{"compound": "Na3Sn2ClF6", "space_group": "R-3c", "system": "on the r2SCAN structure", "method": "G₀W₀@r²SCAN", "calculated band gap [eV]": 5.77, "expt.": "band gap = 3.88 eV (UV-vis-NIR diffuse reflectance)"}
{"compound": "UB4 (uranium tetraboride)", "space_group": "#127", "method": "vdW-DF-cx", "ΔHf [eV per atom]": -0.50, "expt.": "formation enthalpy = -58.7 kcal/mol (298 K)"}
{"compound": "NaBH4", "space_group": "P42/nmc", "method": "r²SCANh", "average volume per atom [Å³ per atom]": 8.9}
{"compound": "SrFe2As2 (Sr-122)", "space_group": "#139", "method": "vdW-DF-cx", "ΔHf [eV per atom]": -0.60}
{"compound": "SbSBr (antimony sulfobromide)", "space_group": "#62", "method": "rVV10", "calculated minimum direct band gap [eV]": 1.71, "expt.": "optical gap = 2.2 eV (approximate, light absorption)"}
{"compound": "wurtzite cadmium sulfide", "method": "DFT (PBE)", "elastic modulus C33 [GPa]": 85.6, "elastic modulus C44 [GPa]": 15.1, "elastic modulus C66 [GPa]": 16.7, "expt.": "C33 = 93.79 GPa (hexagonal, single crystal), C44 = 15 GPa (hexagonal, class 6mm), C66 = 16 GPa (wurtzite, single crystal, isothermal, static bending and torsion)"}
{"compound": "EuZnGeS4", "space_group": "#70", "system": "at the r²SCAN equilibrium geometry", "method": "hybrid DFT (HSE06)", "calculated band gap [eV]": 0.74, "expt.": "EuZnGeS4 (orthorhombic, Fdd2): band gap = 2.26 eV (single crystal)"}
{"compound": "NbSe3 (niobium triselenide)", "space_group": "#11", "method": "vdW-DF2", "lattice constant a [angstrom]": 10.540, "b-axis length [angstrom]": 3.628, "c [angstrom]": 16.342, "crystallographic angle β [deg]": 107.43}
{"compound": "B1 barium oxide", "method": "SCAN", "ΔHf [eV per atom]": -2.79, "expt.": "formation enthalpy = -554 kJ/mol (298 K)"}
{"compound": "BaMn2P2", "space_group": "#139", "method": "r²SCAN0", "bulk modulus B0 [GPa]": 54}
{"compound": "γ′-trinickel aluminide", "space_group": "#221", "method": "rev-vdW-DF2", "Ni spin magnetic moment ms [μ_B]": 0.26, "expt.": "ordered moment = 0.075 μB (cubic Cu3Au type (L1_2), for Ni, magnetisation)"}
{"compound": "PtPb", "space_group": "#194", "method": "HSE06, corrected for spin-orbit coupling", "ΔHf [eV per atom]": -0.27, "expt.": "formation enthalpy = -69 kJ/mol (give or take 0.034, by direct synthesis calorimetry)"}
{"compound": "ZnAs (zinc monoarsenide)", "space_group": "#61", "system": "at the r²SCAN equilibrium geometry", "method": "G₀W₀@r²SCAN", "calculated band gap [eV]": 0.88, "expt.": "band gap = 0.9 eV (diffuse reflectance)"}
{"compound": "NaBrO3 (sodium bromate)", "space_group": "#198", "method": "HSEsol", "elastic modulus C33 [GPa]": 59.7, "elastic modulus C44 [GPa]": 17.8, "elastic modulus C66 [GPa]": 17.8, "expt.": "C44 = 15 GPa (cubic, single crystal, 298 K)"}
{"compound": "ilmenite-type sodium bismuthate", "method": "HSE06, corrected for spin-orbit coupling", "calculated minimum direct band gap [eV]": 2.88}
{"compound": "KIn(TeO3)2", "space_group": "#62", "method": "hybrid DFT (HSE06)", "average volume per atom [Å³ per atom]": 16.7, "expt.": "volume = 16.01 Å³/atom (298 K, diffraction)"}
{"compound": "LuFe2O4", "space_group": "#166", "method": "RPBE", "ΔHf [eV per atom]": -1.87}
{"compound": "MnPS3 (manganese phosphorus trisulfide)", "space_group": "#12", "method": "PBE+U", "Mn spin magnetic moment ms [μ_B]": 4.48, "expt.": "ordered moment = 4.43 μB (monoclinic layered, antiferromagnetic, for Mn, neutron powder diffraction)"}
{"compound": "Rb2Cu2TiS4", "space_group": "#132", "method": "revPBE+D3", "lattice constant a [angstrom]": 5.504, "c [angstrom]": 13.102, "expt.": "a = 5.605, c = 13.154 Å (153 K, X-ray diffraction)"}
{"compound": "monoclinic sodium antimony disulfide", "space_group": "#15", "method": "DFT (LDA)", "average volume per atom [Å³ per atom]": 22.0, "expt.": "NaSbS2 (P-1): volume = 23.95 Å³/atom (diffraction)"}
{"compound": "half-Heusler lithium zinc phosphide", "method": "DFT (PBEsol)", "lattice constant a [angstrom]": 5.671, "expt.": "a = 5.76 Å"}
{"compound": "Ba2NiWO6", "space_group": "Fm-3m", "method": "DFT (r2SCAN)", "Ni spin magnetic moment ms [μ_B]": 1.68, "expt.": "ordered moment = 2.3 μB (perovskite, for Ni, neutron diffraction)"}
{"compound": "Cs2MgSn3Se8", "space_group": "#19", "method": "rev-vdW-DF2", "average volume per atom [Å³ per atom]": 33.3, "expt.": "volume = 33.29 Å³/atom (293 K, diffraction)"}
{"compound": "Ca3Fe2Si3O12 garnet", "method": "AM05", "calculated minimum direct band gap [eV]": 0.77}